Calculated properties

MACE-MPA-0 (machine-learned potential) gives hexagonal magnesium vanadium aluminum carbide (MgV₄AlC₂) in P6̄m2, #187 a G_VRH of 82.22 GPa, a Hill Young's modulus EH of 209.3 GPa, a C11 of 274.2 GPa, a C12 of 103.3 GPa, a C13 of 97.35 GPa and a C33 of 239.8 GPa.
HSE06+D3(BJ) predicts that Nb4S5Se3 in P3m1 has a calculated bandgap of 0.0 eV.
SevenNet-l3i5 (machine-learned potential) predicts that tetragonal gold gallium selenide (AuGaSe₂) in P4̄m2, #115 has a formation energy of -0.3 eV atom⁻¹.
HSE06 gives Ce2N2Se in P-3m1 (-3% biaxial strain in the (0001) plane) an a of 3.783 Å, a c lattice constant of 7.081 Å, a volumetric mass density of 7.326 g/cc, an average nearest-neighbor distance of 2.409 Å, a min. N–1NN distance of 2.253 Å and a d_max from N to its first coordination shell of 2.324 Å. Measurements on unstrained Ce2N2Se (P-3m1) find c = 7.048 Å (single crystal, single-crystal X-ray diffraction).
HSE06 predicts that orthorhombic potassium lead oxide (K₂PbO₃) in Cmc2₁, #36 has a calculated smallest valence-to-conduction band gap at the same k-point of 2.781 eV.
optB88-vdW predicts that InGa3AlAs5 in Imm2 (remark: doubtful: it includes the strain energy of another functional's geometry) has a formation energy of -0.3 eV atom⁻¹.
PET-OMat-S (machine-learned potential) gives tetragonal V-W-Mo compound VW₂Mo₅ in I4/mmm, #139 a bulk elastic modulus of 254 GPa.
MS-PBEl gives Nb2AuC in P63/mmc a formation energy of -0.5 eV atom⁻¹.
RPA@r2SCAN predicts that monoclinic ordered HfS₁.₅Se₀.₅ in Pm, #6 has a formation energy of -1.7 eV atom⁻¹.
PET-OMAD-S (machine-learned potential) predicts that YAgSi in P63mc has a C44 of 63.81 GPa, a polycrystalline Poisson's ratio ν (Hill average) of 0.258, a longitudinal sound velocity vl (polycrystalline) of 5.048 km s⁻¹, a shear sound speed (polycrystalline) of 2.884 km s⁻¹ and a θD^el of 353.0 K.
PBEsol predicts that tetragonal ordered MgS₀.₅Se₀.₅ in I4̄2d, #122 (biaxial ε∥ = -2%, (001) plane) (remark: without LO-TO splitting) has a highest phonon wavenumber at q = 0 (without LO–TO splitting) of 344 cm^-1.
GFN1-xTB (tight binding) predicts that 3R-NbS₂ (remark: doubtful: it relaxed to a cell whose proportions differ from the given one's by over 8%; without LO-TO splitting) has a highest phonon wavenumber at q = 0 (without LO–TO splitting) of 343 cm^-1. When it is measured, the highest zone-centre phonon is 450 cm⁻¹ (3-layer polytype, Raman spectroscopy).